Calculations on chalcopyrite CdSiAs2 in I-42d with LDA yield a V/N of 23 Å³/atom. With GFN1-xTB (tight binding), we obtain for Si₅C in I4̄m2, tetragonal (-1% uniaxial strain along [001]) a V/N of 18 Å³/atom. Calculations on Cd₃ZnS₃Se in R3m, rhombohedral with r2SCAN yield a V/N of 25 Å³/atom. Calculations on AuNiSe2 in Amm2 (at 4.5 GPa) with PBE yield a V/N of 20 Å³/atom. Calculations on HfZr2TiO8 in P2 (P2 order with 75% unlike pairs) with PBEsol+U yield a V/N of 14 Å³/atom. Calculations on Mn₂CoNi in P2/m, monoclinic (+2.4% biaxial strain in the (001) plane) with MEAM (force field) yield a V/N of 12 Å³/atom. Experimentally, CsGeI3 (R3m) has a volume of 42.79 Å³/atom (293 K, diffraction). With AM05, we obtain for cubic caesium germanium iodide a V/N of 42 Å³/atom. Calculations on Sr3MgNb2O9 in P-3m1 with r2SCAN+rVV10 yield a V/N of 13 Å³/atom. Calculations on HfTi₃O₈ in Immm, orthorhombic with PET-MAD-S 1.6 (machine-learned potential) yield a V/N of 11 Å³/atom. Calculations on PtMoSe2Te2 in Pm with r2SCAN+rVV10 yield a V/N of 24 Å³/atom. When Na (P63/mmc) is measured, the volume is 37.81 Å³/atom (5 K, diffraction). Calculations on hexagonal close-packed elemental sodium with PW91 yield a V/N of 37 Å³/atom. With PBE+D3, we obtain for BiSH in P4/nmm, tetragonal a V/N of 17 Å³/atom. With PBEsol, we obtain for Co₄B₃ in C2/c, monoclinic a V/N of 8 Å³/atom. Calculations on Cu2ZnTiSe4 in I-42m (at 4 GPa) with PBEsol yield a V/N of 20 Å³/atom. With PBEsol, we obtain for In₃AlO₆ in Cm, monoclinic a V/N of 12 Å³/atom. Calculations on SnGe₂Te₃ in P1, triclinic with optB88-vdW yield a V/N of 31 Å³/atom. With PBE, we obtain for TaSi₇C₈ in P3m1, trigonal a V/N of 11 Å³/atom. With PET-OMat-S+D3(BJ) (machine-learned potential), we obtain for In₃AlSb₄ in Cm, monoclinic a V/N of 33 Å³/atom. Calculations on La₅YO₉ in Cm, monoclinic (-3.6% biaxial strain in the (010) plane) with PBEsol yield a V/N of 15 Å³/atom. Calculations on Ba₃Pb₂O₇ in I4/mmm, tetragonal with PBEsol yield a V/N of 17 Å³/atom. With r2SCAN, we obtain for GaAlN2 in P3m1 a V/N of 11 Å³/atom. With PET-OMAD-S (machine-learned potential), we obtain for GaAl₂Sb₃ in P3m1, trigonal (-2.4% uniaxial strain along [0001]) a V/N of 29 Å³/atom. With LDA, we obtain for AlB₅N₆ in P6̄m2, hexagonal (at 2 GPa) a V/N of 9 Å³/atom. Experimentally, CaBr2 (Pnnm) has a volume of 32.74 Å³/atom (diffraction). Calculations on CaCl2-type calcium dibromide with r2SCAN+D4 yield a V/N of 32 Å³/atom.